When NiAgAl2 [R3m] (-1.5% biaxial strain in the (0001) plane) is calculated with DFT-PBE, the lattice constant a is 2.810 Å, the unit cell dimension c is 25.92 Å, the calculated density is 6.196 g cm⁻³, the average nearest-neighbour interatomic distance is 2.602 Å, the minimum distance from Ni to its nearest neighbors is 2.425 Å and the maximum first-shell Ni–neighbour separation r_max is 2.425 Å.
When wurtzite AlN [P63mc] (at 6 GPa) is calculated with r²SCAN+D4, the hole effective mass (harmonic mean over directions) is 0.695 m0.
We ran r²SCAN+rVV10 on Sn2SiGe3 [P3m1, No. 156] (-1% (0001) biaxial strain) and found that its density of states within about 0.2 eV of the Fermi energy is 0.028 states/eV per atom.
When Ru2PtCuAl [I4mm, No. 107] is calculated with SevenNet-l3i5 (machine-learned potential), the formation energy from the elements is -0.3 eV per atom.
When TaMo2 [I4/mmm, No. 139] is calculated with EAM (force field), the mean atomic volume is 16 Å^3/atom.
We ran DFT-PBEsol on Ag4Ga4SSe7 [P3m1, No. 156] (P = 2 GPa) and found that its density of states within about 0.4 eV of the Fermi energy is 0.516 states/eV per atom.
When ordered WS1.5Se0.5 [P3m1, No. 156] is calculated with MACE-MPA-0 (machine-learned potential) (remark: doubtful: it includes the strain energy of another functional's geometry), the formation energy from the elements is -0.7 eV per atom.
When Na5CoSO2 [P4/mmm, No. 123] (-1.5% biaxial strain parallel to (001), zero out-of-plane strain) is calculated with MACE-MPA-0 (machine-learned potential), the lowest optical phonon frequency at Γ (imaginary shown as negative) is 80.05 cm-1.
We ran DFT-PBE on ZrVSi2 [Pmc21, No. 26] (keeping the ZrTiSi2 lattice) and found that its average nearest-neighbour interatomic distance is 2.545 Å and its mean distance d_avg of the 7 nearest atoms from the V site is 2.713 Å.
We ran DFT-PBEsol on CoNiSi4 [C2/m, No. 12] (-4.5% (010) biaxial strain) and found that its density of states within about 0.4 eV of the Fermi energy is 0.201 states/eV per atom.
When an isolated sheet of PbSb2Te4 is calculated with PW91, the calculated VBM–CBM gap is 0.8 eV.
We ran PET-OMAD-S+D3(BJ) (machine-learned potential) on HfPtS2Se2 [Pm, No. 6] (strained +6.75% in shear between [010] and [100]) and found that its lowest optical phonon frequency at Γ (imaginary shown as negative) is 75.21 cm-1.
We ran DFT-PBE on Ag2CuSn [Pmm2] (+2% biaxial strain in the (010) plane) and found that its maximum first-shell Ag–neighbour separation r_max is 3.069 Å and its εzz (z normal to the (010) plane) is -1.942 %.
We ran DFT-r2SCAN on ZrWS4 [Pc, No. 7] and found that its mean atomic volume is 19 Å^3/atom.
We ran GW (G0W0@PBE) on cubic SrTiO3 (+1.5% [001] uniaxial strain, lateral dimensions fixed) and found that its calculated minimum direct energy gap is 3.502 eV. Experimentally, unstrained SrTiO3 (cubic perovskite, Pm-3m) has a smallest direct gap of 3.75 eV.
We ran HSE06@PBE on MgZn5O6 [Cm, No. 8] and found that its calculated minimum direct energy gap is 2.927 eV.
When InGaNAs [Pmm2, No. 25] (-3% biaxial strain parallel to (100), zero out-of-plane strain) is calculated with DFT-PBEsol, the average nearest-neighbour interatomic distance is 2.136 Å, the minimum distance from N to its nearest neighbors is 2.013 Å and the maximum first-shell N–neighbour separation r_max is 2.170 Å.
We ran SevenNet-0 (machine-learned potential) on Cd7HgS8 [Cm] and found that its G_VRH is 13.23 GPa and its Young's modulus E in the Hill approximation is 36.55 GPa.
We ran r²SCAN0 on ScAlO3 [R32, No. 155] (uniaxial strain ε = +2% along [0001]) and found that its calculated minimum direct energy gap is 7.721 eV.
When HfZrTiN3 [P3m1, No. 156] (uniaxial strain ε = -1% along [0001]) is calculated with DFT-PBEsol, the calculated VBM–CBM gap is 0.0 eV.
When TaWSe4 [Pmmn, No. 59] (uniaxial strain ε = +1% along [001]) is calculated with PBE+D3(BJ), the E(ε) − E(0) is 0.984 meV/atom and the uniaxial stress (+ tensile, − compressive) is 1.494 GPa.
When AgBiSe2 [P3m1] is calculated with GW (G0W0@PBE), the calculated VBM–CBM gap is 1.5 eV. In experiments on AgBiSe2 (P-3m1), the band gap is 0.6 eV (at an unstated temperature).
We ran DFT-r2SCAN on hexagonal CrSi2 (-2.25% (0001) biaxial strain) (remark: without LO-TO splitting) and found that its highest phonon wavenumber at q = 0 (without LO–TO splitting) is 512 cm-1. In the lab, CrSi2 (P6222) shows a highest zone-centre phonon of 456 cm⁻¹ (the highest Raman-active mode, at 295 K, by Raman spectroscopy, on a single crystal).
When Si2GeSn [Pm] (+1.5% biaxial strain in the (010) plane) is calculated with PET-MAD-S 1.6 (machine-learned potential) (remark: without LO-TO splitting), the highest phonon wavenumber at q = 0 (without LO–TO splitting) is 442 cm-1.
We ran MACE-MPA-0 (machine-learned potential) on Mg3Zr3Tl2 [Amm2, No. 38] and found that its compression modulus is 61 GPa.
We ran rev-vdW-DF2 on AlB3N2P2 [P3m1, No. 156] and found that its density of states within about 0.2 eV of the Fermi energy is 0.243 states/eV per atom.
When Fe2GeO [Cmmm, No. 65] is calculated with DFT-PBEsol, the formation energy from the elements is -0.3 eV per atom.
We ran HSE06@PBE on NaBi2NbO6 [P4mm, No. 99] and found that its calculated VBM–CBM gap is 2.6 eV.
We ran PET-OMat-S (machine-learned potential) on WNi [P4/mmm, No. 123] (remark: without LO-TO splitting) and found that its highest phonon wavenumber at q = 0 (without LO–TO splitting) is 218 cm-1.
We ran DFT-PBE on hexagonal H4NF (strained +2.25% in shear between [1-100] and [0001]) and found that its static relative permittivity is 4.
When Rb12IClBr10 [C2/m, No. 12] (P = 4.5 GPa) is calculated with AM05 (remark: doubtful), the hole effective mass (harmonic mean over directions) is 1.049 m0.
We ran WC on Sr2HfZrO6 [Fm-3m] and found that its hole effective mass (harmonic mean over directions) is 1.216 m0.